{"compound": "MgVN2", "space_group": "R-3m", "system": "spins antiparallel between neighbouring (10-11) planes", "method": "DFT-r2SCAN", "density of electronic states g(E) within roughly 0.4 eV on either side of the Fermi level [states/eV per atom]": 0.479, "maximum atom-resolved spin moment [μB]": 0.512, "total energy referenced to the ferromagnetically initialised calculation [meV per V atom]": 81.43}
{"compound": "Y3FeIn5", "space_group": "P-62m", "method": "MACE-MPA-0 (machine-learned potential)", "remark": "not the ground state", "formation energy [eV atom⁻¹]": -0.35}
{"compound": "Ag5Ge", "space_group": "Amm2", "method": "DFT-PBEsol", "density of electronic states g(E) within roughly 0.2 eV on either side of the Fermi level [states/eV per atom]": 0.318}
{"compound": "SrPtCuGa2", "space_group": "P4/nmm", "method": "r²SCAN+D3(BJ)-ATM", "computed electronic band gap [eV]": 0.00}
{"compound": "GdSH", "space_group": "P4/nmm", "system": "at 4 GPa", "method": "r²SCAN+SOC", "computed electronic band gap [eV]": 0.00}
{"compound": "AlO", "space_group": "P41212", "method": "DFT-r2SCAN", "cell volume per atom [A^3/atom]": 15.1}
{"compound": "Mg3MoN4", "space_group": "Pmn21", "method": "MS-B86bl", "remark": "doubtful", "electron effective mass [mₑ]": 2.06}
{"compound": "CaMg5As4", "space_group": "P-3m1", "system": "ε_biax = +2% in the (0001) plane", "method": "mBJ", "electron effective mass [mₑ]": 0.43}
{"compound": "Ag3Cd2AsO6", "space_group": "C2/m", "method": "DFT-PBEsol", "density of electronic states g(E) within roughly 0.4 eV on either side of the Fermi level [states/eV per atom]": 0.152}
{"compound": "Ce2O3", "space_group": "P-3m1", "system": "-4.5% biaxial strain in the (11-20) plane", "method": "DFT-PBEsol", "spin polarization P close to the Fermi level [%]": 92.12, "maximum atom-resolved spin moment [μB]": 0.886, "energy difference ΔE with respect to the unstrained lattice [meV atom⁻¹]": 38.06, "half-trace of the in-plane stress tensor (compression negative) [GPa]": -9.244}
{"compound": "LaLuAl2O6", "space_group": "P4/mmm", "method": "DFT-HSE06", "formation energy [eV atom⁻¹]": -3.33}
{"compound": "LaGaN2", "space_group": "P3121", "system": "[0001] axis strained by -3.6%, remaining dimensions unchanged", "method": "mBJ", "computed minimum direct energy gap [eV]": 3.600}
{"compound": "TaMoCo3Cu", "space_group": "R3m", "method": "MACE-MPA-0 (machine-learned potential)", "cell volume per atom [A^3/atom]": 12.6}
{"compound": "SnSSe", "space_group": "P63mc", "system": "ε_biax = +3% in the (0001) plane", "method": "r²SCAN+D3(BJ)", "energy difference ΔE with respect to the unstrained lattice [meV atom⁻¹]": 18.53, "half-trace of the in-plane stress tensor (compression negative) [GPa]": 3.854}
{"compound": "Pb2SbTe2Se", "space_group": "Pm", "method": "rVV10", "formation energy [eV atom⁻¹]": -0.15}
{"compound": "ZrMoSi", "space_group": "I4/mmm", "method": "DFT-HSE06", "density of electronic states g(E) within roughly 0.2 eV on either side of the Fermi level [states/eV per atom]": 0.383}
{"compound": "Rb3TaTe4", "space_group": "I-43m", "system": "+2.4% biaxial strain in the (001) plane", "method": "SevenNet-0 (machine-learned potential)", "energy difference ΔE with respect to the unstrained lattice [meV atom⁻¹]": 2.742, "half-trace of the in-plane stress tensor (compression negative) [GPa]": 0.421}
{"compound": "SrSi2-type BaSi2", "system": "ε_biax = +2.4% in the (001) plane", "method": "DFT-PBEsol", "cell volume per atom [A^3/atom]": 25.5, "lab value": "unstrained BaSi2 (P-3m1): volume = 25.20 Å³/atom (diffraction)"}
{"compound": "Al4CO4", "space_group": "Cmc21", "method": "TASK", "strong-absorption edge at α = 10 × 10⁴ cm⁻¹ [eV]": 7.057, "589 nm reflectivity [%]": 6.243, "index of refraction n for 589 nm light": 1.666, "Im(ñ) at 589 nm": 0.000, "index of refraction n for 193 nm light": 1.979, "Im(ñ) at 193 nm": 0.091, "lab value": "Al4CO4 (orthorhombic): refractive index = 1.985 (at 589 nm, least principal value)"}
{"compound": "Ca4SbBr5", "space_group": "C2/m", "system": "ε_[010] = +1.5%, uniaxial", "method": "DFT-HSE06", "cell volume per atom [A^3/atom]": 34.5}
{"compound": "In5As3S3", "space_group": "Pmm2", "system": "ε_biax = +1.2% in the (010) plane", "method": "DFT-r2SCAN", "cell volume per atom [A^3/atom]": 29.2}
{"compound": "Mn2FeAs", "space_group": "F-43m", "method": "DFT-PBEsol", "remark": "without LO-TO splitting", "maximum zone-center phonon frequency (no LO-TO splitting) [cm-1]": 269}
{"compound": "TiSn2S6", "space_group": "R-3", "method": "rVV10", "remark": "without LO-TO splitting", "maximum zone-center phonon frequency (no LO-TO splitting) [cm-1]": 306}
{"compound": "Sc2Hf2O7", "space_group": "Fd-3m", "method": "DFT-r2SCAN", "computed electronic band gap [eV]": 2.87}
{"compound": "LaLu5IrS2", "space_group": "Amm2", "method": "MS-PBEl", "remark": "doubtful: it includes the strain energy of another functional's geometry", "formation energy [eV atom⁻¹]": -0.81}
{"compound": "Rb2MgMnF6", "space_group": "P4/mmm", "system": "ε_biax = +1.5% in the (001) plane", "method": "rSCAN", "remark": "not the ground state", "magnetization M [μ_B/atom]": 0.50}
{"compound": "Ni2AlIn", "space_group": "Pmma", "system": "+2.4% shear deformation between [010] and [100]", "method": "MACE-MPA-0 (machine-learned potential)", "energy difference ΔE with respect to the unstrained lattice [meV atom⁻¹]": 1.178, "shearing stress (τ) [GPa]": 0.984}
{"compound": "HfS", "space_group": "P63/mmc", "method": "SevenNet-0 (machine-learned potential)", "bulk modulus B_0 [GPa]": 146}
{"compound": "MoRhCoCu", "space_group": "F-43m", "method": "DFT (LDA)", "remark": "not the ground state", "magnetization M [μ_B/atom]": 0.00}
{"compound": "MnPt3Ni12", "space_group": "P4/mmm", "method": "DFT-HSE06", "cell volume per atom [A^3/atom]": 12.4}
{"compound": "Hf3Rh4Ni", "space_group": "P4/mmm", "method": "PET-OMat-S (machine-learned potential)", "cell volume per atom [A^3/atom]": 16.2}
{"compound": "Hg2Mg2STe3", "space_group": "Pmmm", "method": "DFT-PBEsol", "formation energy [eV atom⁻¹]": -0.51}